First-principles data

IrNiGe4 [P4/mmm] | PBEsol | cell volume per atom 16.1 Å^3/atom
HgCdO₂ [#194] | SCAN+rVV10 | cell volume per atom 16.3 Å^3/atom [experiment: HgCdO2 (C2/m): volume = 15.04 Å³/atom (diffraction)]
TeSe2 [R-3m], +1% uniaxial strain along [1-100] | LDA | cell volume per atom 26.8 Å^3/atom
Zn₂PdAg [#123] | PBEsol | cell volume per atom 14.4 Å^3/atom
LaSe₂ [#71], (010) in-plane biaxial strain of +2.25% | vdW-DF3-opt2 | cell volume per atom 29.8 Å^3/atom
GaInAl₂Te₂SeS [#8] | rVV10 | cell volume per atom 29.7 Å^3/atom
CdPb₃Se₄ [#12], (010) in-plane biaxial strain of -0.75% | GFN1-xTB (tight binding) | cell volume per atom 25.4 Å^3/atom
B3P2Sb [Imm2], +3.6% uniaxial strain along [100] | r²SCAN | cell volume per atom 13.9 Å^3/atom
In₄N₃P [#8] | GFN1-xTB (tight binding) | cell volume per atom 19.6 Å^3/atom
InTi₆Ge [#187] | MACE-MPA-0 (machine-learned potential) | cell volume per atom 17.1 Å^3/atom
In₃CdSr₂ [#8] | r2SCAN+SOC | cell volume per atom 29.5 Å^3/atom
NbHfSi [#46] | r²SCAN | cell volume per atom 17.3 Å^3/atom
ZnMgSeS [#1], (001) in-plane biaxial strain of +1.2% | r²SCAN | cell volume per atom 22.5 Å^3/atom
VW₃C₄ [#35] | revTPSS | cell volume per atom 10.0 Å^3/atom
Hg₃As₂I₂ [#12] | LDA | cell volume per atom 29.1 Å^3/atom
Cu₃GeN [#221] | N12 | cell volume per atom 12.2 Å^3/atom
BaAlF6 [Fm-3m] | mBEEF | cell volume per atom 21.1 Å^3/atom
CsHO [#36], (001) in-plane biaxial strain of +1.5% | r²SCAN | cell volume per atom 18.8 Å^3/atom
LuSF [#129] | PBEsol | cell volume per atom 15.0 Å^3/atom [experiment: LuSF (R-3m): volume = 18.72 Å³/atom (diffraction)]
Pt₃Ir₃Nb₂ [#69] | r2SCAN+D3(BJ)-ATM | cell volume per atom 15.1 Å^3/atom
RhSc₅ [#12] | r²SCAN | cell volume per atom 22.1 Å^3/atom
VAl₃Fe₆Si₂ [#65], [001] axis strained uniaxially by -0.8% | PET-OMat-S (machine-learned potential) | cell volume per atom 11.2 Å^3/atom
CaSrNCl [#160] | PBEsol | cell volume per atom 20.3 Å^3/atom
ZrTi2N3 [P4/mmm] | vdW-DF3-opt1 | cell volume per atom 10.4 Å^3/atom
GaIn₃P₃As [#25] | PET-OMAD-S (machine-learned potential) | cell volume per atom 24.6 Å^3/atom
PbRhY [#129] | PBEsol | cell volume per atom 22.5 Å^3/atom
Cd₄SeTe₃ [#38] | r²SCAN | cell volume per atom 33.6 Å^3/atom
YPtAs [P-6m2] | r²SCAN | cell volume per atom 20.3 Å^3/atom
NaVI3 [P63/mmc] | MACE-MPA-0 (machine-learned potential) (remark: not the ground state) | cell volume per atom 37.8 Å^3/atom
Ta4Nb4Ni3Pd [I4mm] | HISS | cell volume per atom 15.7 Å^3/atom
PdFe₂ [#65] | HISS | cell volume per atom 14.4 Å^3/atom
CaSrS₂ [#166], (10-10) in-plane biaxial strain of +1% | AM05 | cell volume per atom 25.2 Å^3/atom